Computed values

In the lab, Fe2Ta (P63/mmc) shows a formation enthalpy of -0.2 eV/atom. At the r2SCAN+D3 level, Fe₂Ta (P6₃/mmc, hexagonal) shows an energy of formation of -0.1 eV/atom.
According to r2SCAN+D4, Ba3NiTa2O9 (P-3m1) has an energy of formation of -3.1 eV/atom.
At the rVV10 level, C14 Al₂Hf shows an energy of formation of -0.4 eV/atom.
When CsI3Pb (Pnma) is measured, the formation enthalpy is -538.9 kJ/mol (solution calorimetry in DMSO). At the PBE level, delta-CsI₃Pb shows an energy of formation of -1.0 eV/atom.
According to rVV10, PbSe₂Ta (P-6m2, hexagonal) has an energy of formation of -0.6 eV/atom.
In experiments on AlTa2 (P42/mnm), the formation enthalpy is -34.2 kJ/mol, or -0.118 eV/atom (298 K, Knudsen effusion mass spectrometry). According to PET-OMATPES (a learned potential that was trained on r2SCAN), at its own relaxed structure and not DFT's, sigma-phase AlTa₂ has an energy of formation of -0.3 eV/atom.
At the HSEsol level, BiS₂Tl (R-3m, rhombohedral) shows an energy of formation of -0.4 eV/atom.
At the r2SCAN+D4 level, MnNi (P4/mmm, tetragonal) shows an energy of formation of -0.3 eV/atom.
At the rVV10 level, pyrite-type S₂Zn shows an energy of formation of -0.4 eV/atom.
At the r2SCAN+D3 level, CrO₂Pd delafossite shows an energy of formation of -1.7 eV/atom.
At the MACE-MPA-0 (a learned potential that was trained on PBE), at its own relaxed structure and not DFT's level, cubic Laves phase LaPt₂ shows an energy of formation of -1.1 eV/atom.
According to r2SCAN+D4, wurtz-stannite CdGeLi₂S₄ has an energy of formation of -1.0 eV/atom.